| Crystal | Symmetry | System | Method | Remark | Result | observed |
|---|---|---|---|---|---|---|
| hcp aluminum | P63/mmc, #194 | - | EAM (force field) | - | VRH shear modulus G 24.47 GPa; E_VRH 66.71 GPa; elastic constant C11 129.2 GPa; elastic constant C12 70.36 GPa; elastic constant C13 53.00 GPa; elastic constant C33 123.6 GPa | Al (fcc, Fm-3m): shear modulus = 26.1 GPa (polycrystal), Young's modulus = 70 GPa |
| AgAu4Sb | C2/m, #12 | - | PET-MAD-S 1.6 (machine-learned potential) | doubtful: it relaxed to a cell whose proportions differ from the given one's by over 8% | VRH shear modulus G 13.11 GPa; E_VRH 37.79 GPa; Poisson's ratio (Hill) 0.441; v_L (polycrystal) 2.896 km/s; speed of sound (shear waves, polycrystal) 0.941 km/s; Θ_D (elastic) 119.5 K | - |
| KP2TlZn2 | P-3m1, #164 | at the lattice parameters of RbTlZn2P2 | r2SCAN meta-GGA | - | VRH shear modulus G 26.35 GPa; E_VRH 64.50 GPa; elastic constant C11 117.0 GPa; elastic constant C12 35.67 GPa; elastic constant C13 9.84 GPa | - |
| ordered ZrI2.5Br0.5 | Amm2, #38 | - | rVV10 | - | VRH shear modulus G 10.61 GPa; E_VRH 26.27 GPa; Poisson's ratio (Hill) 0.239 | - |
| ceria (cerium dioxide) | - | - | PET-OMat-S (machine-learned potential) | - | VRH shear modulus G 70.94 GPa; E_VRH 187.3 GPa; elastic constant C11 334.8 GPa; elastic constant C12 93.36 GPa; elastic constant C44 48.95 GPa; Poisson's ratio (Hill) 0.320 | shear modulus = 82.7 GPa (cubic fluorite, ceramic, ultrasonic shear sound speed and XRD density), Young's modulus = 200 GPa (ceramic, 297 K), C11 = 403 GPa (Brillouin scattering), C12 = 105 GPa (fluorite, single crystal, 298 K), C44 = 60 GPa (fluorite, single crystal, 298 K), Poisson's ratio = 0.311 (cubic) |
| Au11Mn3 | C2/m, #12 | - | SevenNet-l3i5 (machine-learned potential) | - | VRH shear modulus G 11.33 GPa; E_VRH 32.50 GPa; Poisson's ratio (Hill) 0.434; v_L (polycrystal) 2.465 km/s; speed of sound (shear waves, polycrystal) 0.839 km/s; Θ_D (elastic) 110.1 K | - |
| IrMo4Ni2Rh | P4/mmm, #123 | - | PET-OMat-S (machine-learned potential) | - | VRH shear modulus G 106.7 GPa; E_VRH 280.6 GPa; elastic constant C11 319.3 GPa; elastic constant C12 228.9 GPa; elastic constant C13 206.1 GPa; elastic constant C33 361.8 GPa | - |
| Hf2S2Se4Ti | P3m1, #156 | pressure: 0.5 GPa | r²SCAN+rVV10 | - | VRH shear modulus G 27.65 GPa; E_VRH 67.62 GPa; elastic constant C11 134.5 GPa; elastic constant C12 28.80 GPa; elastic constant C13 11.97 GPa | - |
| potassium fluorozirconate | P-62m, #189 | - | PET-OMat-S (machine-learned potential) | - | VRH shear modulus G 23.66 GPa; E_VRH 61.17 GPa; elastic constant C11 83.83 GPa; elastic constant C12 38.21 GPa; elastic constant C13 20.05 GPa; elastic constant C33 118.9 GPa | - |
| Co3Ni2Ru3 | Immm, #71 | at the lattice parameters of Fe3Co3Ni2 | r2SCAN meta-GGA | doubtful | VRH shear modulus G 68.15 GPa; E_VRH 189.5 GPa; Poisson's ratio (Hill) 0.390; v_L (polycrystal) 5.845 km/s; speed of sound (shear waves, polycrystal) 2.481 km/s; Θ_D (elastic) 373.2 K | - |
| CMg2NSn4 | P-3m1, #164 | - | PET-OMAD-S (machine-learned potential) | - | VRH shear modulus G 24.30 GPa; E_VRH 63.32 GPa; elastic constant C11 111.5 GPa; elastic constant C12 40.40 GPa; elastic constant C13 33.83 GPa; elastic constant C33 63.27 GPa | - |
| C3H5AuClN | P21/m | - | MACE-MPA-0+D3(BJ) (machine-learned potential) | doubtful: it relaxed to a cell whose proportions differ from the given one's by over 8% | VRH shear modulus G 5.29 GPa; E_VRH 14.20 GPa; Poisson's ratio (Hill) 0.342 | - |
| B2CoIrSc | I-4m2, #119 | - | MACE-MPA-0 (machine-learned potential) | - | VRH shear modulus G 109.4 GPa; E_VRH 274.8 GPa; elastic constant C11 321.8 GPa; elastic constant C12 140.1 GPa; elastic constant C13 125.8 GPa; elastic constant C33 267.6 GPa | - |
| Li2CaAsP | Fmm2 | Fmm2 order | PET-OMat-S (machine-learned potential) | - | VRH shear modulus G 25.55 GPa; E_VRH 64.95 GPa; ω_max(Γ) of the simulation cell 431.6 cm^-1; ΔE relative to the I4mm configuration -1.496 meV atom⁻¹; Poisson's ratio (Hill) 0.271; v_L (polycrystal) 5.278 km/s | - |
| CoPtNi2Al4 | P4mm | - | GGA-PBEsol | - | VRH shear modulus G 66.47 GPa; E_VRH 177.9 GPa; elastic constant C11 215.6 GPa; elastic constant C12 161.0 GPa; elastic constant C13 167.5 GPa; elastic constant C33 228.6 GPa | - |
| Au4Ba3CdLi3 | Cm, #8 | - | PET-MAD-S 1.6 (machine-learned potential) | - | VRH shear modulus G 13.66 GPa; E_VRH 36.40 GPa; Poisson's ratio (Hill) 0.333; v_L (polycrystal) 2.648 km/s; speed of sound (shear waves, polycrystal) 1.325 km/s; Θ_D (elastic) 149.6 K | - |
| CsO3Ru | R-3m, #166 | - | SevenNet-l3i5 (machine-learned potential) | - | VRH shear modulus G 13.07 GPa; E_VRH 34.69 GPa; Poisson's ratio (Hill) 0.327; v_L (polycrystal) 3.077 km/s; speed of sound (shear waves, polycrystal) 1.561 km/s; Θ_D (elastic) 200.8 K | - |
| La2MgTe4 | R-3m, #166 | - | PET-MAD-S 1.6+D3(BJ) (machine-learned potential) | - | VRH shear modulus G 20.00 GPa; E_VRH 50.87 GPa; elastic constant C11 63.01 GPa; elastic constant C12 22.22 GPa; elastic constant C13 23.30 GPa; elastic constant C33 70.79 GPa | - |
| MnPd9W2 | P4/mmm, #123 | - | PET-OMat-S (machine-learned potential) | - | VRH shear modulus G 80.01 GPa; E_VRH 209.6 GPa; elastic constant C11 268.3 GPa; elastic constant C12 144.8 GPa; elastic constant C13 144.2 GPa; elastic constant C33 253.3 GPa | - |
| Hf4MnPd3 | P4/mmm | on the lattice of Ti4MnPd3 | GGA-PBEsol | doubtful | VRH shear modulus G 69.93 GPa; Poisson's ratio (Hill) 0.392; v_L (polycrystal) 5.027 km/s; speed of sound (shear waves, polycrystal) 2.119 km/s; Θ_D (elastic) 292.5 K | - |
| As3Ga2In4N3 | P3m1, #156 | - | PET-OMat-S (machine-learned potential) | - | VRH shear modulus G 24.93 GPa; E_VRH 66.88 GPa; elastic constant C11 93.11 GPa; elastic constant C12 55.32 GPa; elastic constant C13 51.46 GPa; elastic constant C33 139.1 GPa | - |
| wurtzite mercury telluride | - | - | r2SCAN meta-GGA | - | VRH shear modulus G 13.32 GPa; E_VRH 35.94 GPa; elastic constant C11 58.37 GPa; elastic constant C12 33.71 GPa; elastic constant C13 25.27 GPa; elastic constant C33 70.83 GPa | HgTe (F-43m): shear modulus = 14.6 GPa (290 K, Hill average from single-crystal stiffnesses), Young's modulus = 39.4 GPa (290 K, Hill average from single-crystal stiffnesses) |
| AlAs3Ga3P | P3m1, #156 | - | PET-OMat-S (machine-learned potential) | - | VRH shear modulus G 40.55 GPa; E_VRH 100.6 GPa; elastic constant C11 123.3 GPa; elastic constant C12 42.76 GPa; elastic constant C13 26.62 GPa; elastic constant C33 143.9 GPa | - |
| Ir5Pt | P4/mmm, #123 | - | MACE-MPA-0 (machine-learned potential) | - | VRH shear modulus G 180.2 GPa; E_VRH 468.4 GPa; elastic constant C11 670.1 GPa; elastic constant C12 238.2 GPa; elastic constant C13 281.1 GPa; elastic constant C33 570.9 GPa | - |
| Ti6In2C | Fm-3m | - | MACE-MPA-0 (machine-learned potential) | - | VRH shear modulus G 46.24 GPa; E_VRH 121.6 GPa; elastic constant C11 133.4 GPa; elastic constant C12 97.36 GPa; elastic constant C44 85.09 GPa; Poisson's ratio (Hill) 0.315 | - |
| PSe5Zr4 | C2/m, #12 | - | PET-OMat-S (machine-learned potential) | - | VRH shear modulus G 37.75 GPa; E_VRH 93.61 GPa; Poisson's ratio (Hill) 0.240; v_L (polycrystal) 4.425 km/s; speed of sound (shear waves, polycrystal) 2.589 km/s; Θ_D (elastic) 299.2 K | - |
| S6Sn2Zr | P-3m1, #164 | - | rev-vdW-DF2 | - | VRH shear modulus G 23.14 GPa; E_VRH 57.03 GPa; elastic constant C11 126.5 GPa; elastic constant C12 30.53 GPa; elastic constant C13 11.78 GPa | - |
| AgSe2Sm | R-3m, #166 | - | PET-OMat-S (machine-learned potential) | - | VRH shear modulus G 13.29 GPa; E_VRH 36.90 GPa; elastic constant C11 99.85 GPa; elastic constant C12 44.17 GPa; elastic constant C13 40.01 GPa; elastic constant C33 63.33 GPa | - |
| MoO8SrV2 | C2/m, #12 | - | MACE-MPA-0 (machine-learned potential) | - | VRH shear modulus G 27.75 GPa; E_VRH 73.70 GPa; elastic constant C11 141.1 GPa; elastic constant C12 76.86 GPa; elastic constant C13 46.47 GPa; elastic constant C33 73.69 GPa | - |
| Pb6SSeTe4 | Cm, #8 | - | GFN1-xTB (tight binding) | - | VRH shear modulus G 30.51 GPa; E_VRH 80.53 GPa; Poisson's ratio (Hill) 0.320; v_L (polycrystal) 3.557 km/s; speed of sound (shear waves, polycrystal) 1.831 km/s; Θ_D (elastic) 200.2 K | - |
| C2Hf3NbSi2 | P3m1, #156 | - | PET-OMat-S (machine-learned potential) | - | VRH shear modulus G 101.4 GPa; E_VRH 253.8 GPa; elastic constant C11 269.6 GPa; elastic constant C12 101.2 GPa; elastic constant C13 120.8 GPa; elastic constant C33 318.6 GPa | - |
| ordered In0.2Ga0.8As | Cm, #8 | - | MACE-MPA-0 (machine-learned potential) | - | VRH shear modulus G 27.90 GPa; E_VRH 72.23 GPa; Poisson's ratio (Hill) 0.295; Vickers hardness predicted by an empirical model 4.212 GPa; v_L (polycrystal) 4.320 km/s; speed of sound (shear waves, polycrystal) 2.331 km/s | - |